Q: What does DFT-PBEsol give for Al2As3Ga2Sb (C2, #5) (biaxial ε∥ = -2%, (001) plane)?
A: The volume per atom is 23.6 Å3/atom.

Task: estimate the DFT-PBEsol result for Sr2NiZnN (P4/mmm).
Answer: volume per atom 20.4 Å3/atom

Q: What does HSE03 give for Ge3Pt2Zr (Pm, #6)?
A: The volume per atom is 19.1 Å3/atom.

Experimentally, Ba3Lu4O9 (R3) has a volume of 16.24 Å³/atom (diffraction).
Q: What does DFT-PBEsol give for Ba3Lu4O9 (R3, #146)?
A: The volume per atom is 15.9 Å3/atom.

Task: estimate the DFT-PBEsol result for AsGa2In4P3Sb2 (P1, #1).
Answer: volume per atom 26.7 Å3/atom

Q: What does DFT-HSE06 give for BrIOSr2 (Ima2, #46) (biaxial ε∥ = +0.75%, (100) plane)?
A: The volume per atom is 31.1 Å3/atom.

Q: What does rVV10 give for HfSSe (P3m1, #156) (biaxial ε∥ = -1.6%, (0001) plane)?
A: The volume per atom is 23.6 Å3/atom.

Task: estimate the SevenNet-l3i5 (machine-learned potential) result for Al4Pt2Rh (R-3m, #166).
Answer: volume per atom 15.5 Å3/atom